Simulation summary

- YNbO4 in Imm2: PBE calculated band gap E_g 3.85 eV [lab value: YNbO4 (C2/c): band gap 4.1 eV]
- trigonal GaBBi₂ in P3m1, #156, +0.8% biaxial strain in the (0001) plane: PBE calculated band gap E_g 0.00 eV
- Pb2HfZrO6 in Fm-3m: PBE calculated band gap E_g 2.43 eV
- tetragonal HfPbO₄ in P4̄m2, #115, at 5 GPa: GLLB-SC calculated band gap E_g 1.71 eV
- tetragonal BaFCl in P4/nmm, #129, on the lattice of PbFCl: HSE06@PBE calculated band gap E_g 6.52 eV
- monoclinic AlB₂N₂P in Cm, #8, +0.5% biaxial strain in the (001) plane: PBE+D3(BJ) calculated band gap E_g 0.20 eV
- Mg4Al6O12S in I-43m, on the lattice of Cd4Al6O12S: PBE calculated band gap E_g 3.16 eV
- wurtzite GaP: GW (G0W0@LDA) calculated band gap E_g 1.95 eV [lab value: GaP (P63mc): band gap 2.19 eV (nanostructure, film, 10 K, photoluminescence excitation)]
- monoclinic WP₂ in C2/m, #12, +1.2% uniaxial strain along [001]: PBE calculated band gap E_g 0.00 eV [lab value: unstrained WP2 (Cmc21): band gap 0 eV (a metal, no gap)]
- Ruddlesden-Popper Eu₂TiO₄: PBEsol+U calculated band gap E_g 0.00 eV
- tetragonal KN₃ in P4/mmm, #123, on the lattice of RbN3: r2SCAN calculated band gap E_g 4.03 eV
- GaAl3O6 in R-3, +2% biaxial strain in the (0001) plane, other dimensions held: PBE0@PBE calculated band gap E_g 6.46 eV [lab value: GaAl3O6 (alloy, R-3c): band gap 7.88 eV (film, XPS energy-loss onset)]
- MgZnSe2 in P3m1, -1% uniaxial strain along [1-100]: HSE06+SOC calculated band gap E_g 2.49 eV
- KScSn2O6 in Amm2, at 4 GPa: PBE0 calculated band gap E_g 4.09 eV
- orthorhombic HfWCN in Pmn2₁, #31, on the lattice of NbWCN: revPBE calculated band gap E_g 0.00 eV
- triclinic Al₅GaWO₁₂ in P1, #1: HSE06@PBE calculated band gap E_g 4.83 eV
- ferroelectric LiNbO3 in R3c, +2.4% biaxial strain in the (10-10) plane, other dimensions held: HSE06@PBE calculated band gap E_g 5.32 eV [lab value: unstrained LiNbO3 (trigonal, R3c): band gap 4.0 eV]
- orthorhombic HfTi₃O₈ in C222, #21, +2.25% uniaxial strain along [100], other dimensions held: GFN1-xTB (tight binding) calculated band gap E_g 1.61 eV
- WMo3O12 in Pm: r2SCAN+SOC calculated band gap E_g 1.70 eV
- CaSnO₂, nanosheet, +1.6% biaxial strain in its plane: HSE06@PBE calculated band gap E_g 2.64 eV
- trigonal TiSnS₄ in P3̄m1, #164, +1.6% biaxial strain in the (0001) plane, other dimensions held: GW (G0W0@PBE) calculated band gap E_g 1.19 eV
- WRuN in P4/nmm, +2.4% uniaxial strain along [100], other dimensions held: LDA calculated band gap E_g 0.00 eV
- gamma-Ge₃N₄: MS2 calculated band gap E_g 2.40 eV
- In2GaAlN4 in I-4, +4.5% shear strain between [100] and [001]: HSE06@PBE calculated band gap E_g 1.91 eV
- 1T-HfS₂ in P3̄m1, #164, +2.25% shear strain between [1-100] and [0001]: GW (G0W0@PBE) calculated band gap E_g 1.78 eV [lab value: unstrained HfS2 (P-3m1): band gap 1.7 eV]
- tetragonal GaAl₇N₈ in P4/mmm, #123: HSE06@PBE calculated band gap E_g 4.09 eV
- In2AuSb3 in Imm2: HSE06+D3(BJ)-ATM calculated band gap E_g 0.00 eV
- tetragonal MgSnZn₂O₄ in P4̄2m, #111: PBE calculated band gap E_g 0.78 eV
- monoclinic ZrGe₃O₈ in Cm, #8: mBJ calculated band gap E_g 4.04 eV
- cubic CuZnO₂ in F4̄3m, #216: r2SCAN calculated band gap E_g 0.00 eV
- trigonal LuInGa₂O₆ in P3̄m1, #164, on the lattice of ScInGa2O6: PBE calculated band gap E_g 1.98 eV
- trigonal Li₅AgCl₆ in P3̄m1, #164: PBE calculated band gap E_g 3.39 eV